First-principles data

At the r2SCAN level, a random alloy of Nb2Ga0.75Sn0.25C (P63/mmc) shows a volume of 15 Å³/atom.
At the r2SCAN level, a substitutionally disordered alloy of Hf5Ge0.75Sn2.25 (P6_3/mcm, #193) shows a volume of 21 Å³/atom.
At the r²SCAN+rVV10 level, NbS4 (C2/c, #15) shows a volume of 22 Å³/atom.
According to r2SCAN, a substitutionally disordered alloy of Y0.238La0.762OF (P4/nmm, #129) has a volume of 15 Å³/atom.
At the r2SCAN level, a substitutionally disordered alloy of Sc3InN0.25C0.75 (Pm-3m, #221) shows a volume of 18 Å³/atom.
According to r2SCAN, Cu2GeSe3 (Cc) has a volume of 22 Å³/atom. Measurements on it find a volume of 21.48 Å³/atom (293 K, diffraction).
According to r2SCAN, a substitutionally disordered alloy of Ru0.5Cr0.5Si (P2_13, #198) has a volume of 13 Å³/atom.
According to r2SCAN, a substitutionally disordered alloy of BN0.969As0.031 (F-43m, #216) has a volume of 6 Å³/atom.
At the r²SCAN+rVV10 level, DyPSe3S (P-1, #2) shows a volume of 26 Å³/atom.
At the r2SCAN level, a substitutionally disordered alloy of Y0.5Zr0.5B2 (P6/mmm, #191) shows a volume of 11 Å³/atom.
At the r2SCAN level, a substitutionally disordered alloy of Sr(Ag0.25Rh0.75)2Ge2 (I4/mmm, #139) shows a volume of 20 Å³/atom.
At the r2SCAN level, Pd7Se2 (P2_1/c, #14) shows a volume of 16 Å³/atom. Measurements on it find a volume of 15.45 Å³/atom (diffraction).
At the r²SCAN+rVV10 level, orthorhombic GeS (Pnma) shows a volume of 21 Å³/atom. As measured, GeS (Pnma) has a volume of 20.48 Å³/atom (diffraction).
At the r²SCAN+rVV10 level, SrScP (P4/nmm, #129) shows a volume of 28 Å³/atom.
At the r2SCAN level, a substitutionally disordered alloy of Zr0.25Hf0.75Ge2 (Cmcm, #63) shows a volume of 18 Å³/atom.
At the r²SCAN+rVV10 level, Ba2Bi2Se5 (P-3m1, #164) shows a volume of 32 Å³/atom.